trigonal Cu1 N2 Zr1 (#156)
functional: vdW-DF3-opt1
volume: 12 A^3/atom

cubic hafnium diselenide (#205)
functional: optPBE-vdW
volume: 24 A^3/atom

monoclinic Se1 W2 (#12)
functional: PBEsol
volume: 18 A^3/atom

NaNbS2 (P-6m2), -2% biaxial strain in the (0001) plane
functional: HSE06
volume: 17 A^3/atom
expt.: unstrained NaNbS2 (P63/mmc): volume = 17.81 Å³/atom (diffraction)

Ba3In2Ge4 (C2/m)
functional: PBEsol
volume: 28 A^3/atom

tetragonal Al4 As5 B1 (#119)
functional: PET-OMAD-S (machine-learned potential)
volume: 21 A^3/atom

NbWPtCu (Pmm2)
functional: LDA
volume: 14 A^3/atom

AgGaTe2 (Ima2)
functional: PET-OMAD-S (machine-learned potential)
volume: 30 A^3/atom
expt.: AgGaTe2 (I-42d): volume = 29.51 Å³/atom (diffraction)

trigonal Au3 Ca2 In2 Pd1 (#156)
functional: r²SCAN
volume: 22 A^3/atom

ilmenite nickel titanate
functional: rigid-ion Morse (force field)
remark: not the ground state
volume: 10 A^3/atom
expt.: volume = 10.08 Å³/atom (diffraction)

hexagonal Cu6 Ni1 Pt3 Sc6 (#174), external pressure of 3 GPa
functional: r²SCAN
volume: 16 A^3/atom

cubic cesium silver bismuth bromide, biaxially strained by +2.4% in the (001) plane
functional: SCAN
volume: 37 A^3/atom

orthorhombic Fe2 Mn1 Ni2 Pd1 (#47), external pressure of 4.5 GPa
functional: PBEsol
volume: 11 A^3/atom

orthorhombic carbon disulfide (#62)
functional: HSE06+D3
volume: 30 A^3/atom

SnSiGeO6 (P1), +2.4% biaxial strain in the (010) plane
functional: r²SCAN
volume: 15 A^3/atom

tetragonal Co2 Fe1 Ni9 (#123), external pressure of 4 GPa
functional: EAM (force field)
volume: 11 A^3/atom

cubic palladium diselenide (#205)
functional: AM05
volume: 19 A^3/atom
expt.: PdSe2 (Pbca): volume = 21.20 Å³/atom (diffraction)

tetragonal germanium tetrabromide (#121), external pressure of 1.5 GPa
functional: LDA
volume: 28 A^3/atom
expt.: GeBr4 (P21/c) at ambient pressure: volume = 34.68 Å³/atom (93 K, diffraction)

monoclinic Co3 Cu2 Ru2 (#12)
functional: MACE-MPA-0 (machine-learned potential)
volume: 12 A^3/atom

tetragonal I1 Li4 N1 (#129)
functional: r2SCAN+D3(BJ)
volume: 21 A^3/atom

rhombohedral Cu1 La2 O6 Pd1 (#148), biaxially strained by +3% in the (0001) plane
functional: MACE-MPA-0 (machine-learned potential)
volume: 13 A^3/atom

ZrAuSn (P63/mmc)
functional: PBEsol
volume: 20 A^3/atom

rhombohedral Hg4 Mg3 Se2 Te5 (#160), external pressure of 6 GPa
functional: HSE06
volume: 29 A^3/atom

tetragonal Ag1 Au8 (#139)
functional: SevenNet-l3i5 (machine-learned potential)
volume: 18 A^3/atom

PbCdTe2 (P3m1)
functional: r²SCAN
volume: 41 A^3/atom

C16H4Cl4N4 (P-1), at 1 GPa
functional: HSE06+D3
volume: 12 A^3/atom
expt.: C16H4Cl4N4 (P-1) at ambient pressure: volume = 12.89 Å³/atom (296 K, diffraction)

orthorhombic Bi1 H6 Rb1 (#47), external pressure of 2.5 GPa
functional: rVV10
volume: 15 A^3/atom

cubic Fe1 Mo1 Ta2 (#225)
functional: r²SCAN
volume: 15 A^3/atom

tetragonal Be1 Mn1 O2 (#122)
functional: PBEsol+U
remark: not the ground state
volume: 10 A^3/atom

TaAgCu (P4/nmm), -1% uniaxial strain along [100]
functional: PBEsol
volume: 15 A^3/atom

RhCo3Ni (Imm2)
functional: MACE-MPA-0 (machine-learned potential)
volume: 12 A^3/atom

hexagonal Al1 Ga1 P1 Ta6 (#174)
functional: PBEsol
volume: 16 A^3/atom